{"formula": "orthorhombic Ca2HfO4(010)", "sg": "Pbam, orthorhombic", "case": "on: anion", "xc": "r²SCAN", "anion-site hydrogen adsorption energy ΔE_ads [eV]": 0.98}
{"formula": "tetragonal Sc4Co3Ru(103)", "sg": "P4/mmm, tetragonal", "xc": "r²SCAN", "work function Φ [eV]": 3.59}
{"formula": "orthorhombic LiNb5Ru6", "sg": "Immm, orthorhombic", "xc": "r²SCAN", "volumetric mass density [g/cm^3]": 9.80, "formation energy ΔEcp relative to the most competing phases [meV atom⁻¹]": 29, "cohesive energy of the solid [eV per atom]": 6.25, "total density of states (TDOS) at EF [per eV per atom]": 0.54}
{"formula": "orthorhombic ruthenium tetracarbonyl", "sg": "Ibam, orthorhombic", "xc": "r2SCAN+rVV10", "volume [Å³/atom]": 15.0, "measured": "RuC4O4 (P21/c): volume = 15.91 Å³/atom (diffraction)"}